## 1T-palladium diselenide, (11-20)-oriented surface, 9.4 Å thick film
r2SCAN+rVV10 results
work function φ: 5.04 eV
observed: PdSe2 (puckered pentagonal layered, Pbca): work function = 4.88 eV (film, 20 layers, Kelvin probe force microscopy)

## AlSbSe4 (space group C2/m), neutral vacancy on the aluminum sublattice, 36-atom supercell, elemental reference states
HSE06+D3(BJ) results
remark: doubtful: it includes the strain energy of another functional's geometry
formation energy: 3.58 eV

## Co2N (space group Pnnm), (100) surface, 10.6 Å film
DFT (r2SCAN) results
calculated energy gap: 0.00 eV

## MgInSiN3 (space group Cc)
PBEsol+D3 results
calculated energy gap: 2.04 eV

## HfZr2 (space group P6/mmm), (10-10) surface, 4.3 Å film
hybrid DFT (HSE06) results
average DOS within approximately ±0.2 eV of the Fermi level: 0.939 states/eV per atom

## Cr2W, (001)-cut slab, thickness ~13 Å, V replacing the outermost Cr atoms
DFT (LDA) results
net magnetic moment μ: 0.26 μB/atom

## C5MoSi2Ta2 (space group P3m1), substitutional niobium impurity at the tantalum site (site 1 of 2), 12.5% Nb doping
HSE12 results
average DOS within approximately ±0.4 eV of the Fermi level: 0.289 states/eV per atom

## SrGaSiH (space group P3m1), Al substituting for Ga, 1 in 9
r2SCAN+D3(BJ) results
calculated widest gap in the density of states around EF: 0.740 eV
calculated HOMO-LUMO energy gap ΔEHL: 0.740 eV

## CoCuPt2 (space group R-3m)
PET-OMat-S (machine-learned potential) results
frequency of the lowest Γ-point optical mode (negative values denote imaginary frequencies): 54.56 cm^-1

## LaAuO3 (space group P21/m), (100) surface, 3.8 Å film
DFT-PBEsol results
E_vac − E_CBM: 2.46 eV

## galena (lead(II) sulfide), substitutional iridium impurity at the lead site, 12.5% Ir doping
hybrid DFT (HSE06) results
calculated HOMO-LUMO energy gap ΔEHL: 0.000 eV

## Ca4Cu3Al (space group Pmm2), neutral Al vacancy, 32-atom cell, from the pure elements
DFT (r2SCAN) results
formation energy: 0.80 eV

## ordered In0.5Ga0.125Al0.375N (space group Pm), neutral vacancy on the indium sublattice (site 4 of 4), 32-atom supercell, elemental reference states
hybrid DFT (HSE06) results
remark: doubtful: it includes the strain energy of another functional's geometry
formation energy: 6.37 eV

## B2IrN2NiY2 (space group P-4m2), neutral boron antisite on the nickel site, 32-atom supercell, elemental reference states
DFT-PBEsol results
formation energy: 1.97 eV

## ZrNb2C3 (space group Immm)
DFT (r2SCAN) results
calculated energy gap: 0.00 eV

## Ti2Ni (space group Fd-3m)
DFT (LDA) results
remark: doubtful: it includes the strain energy of another functional's geometry
E_form: -0.27 eV per atom
observed: formation enthalpy = -80.4 kJ/mol (298 K)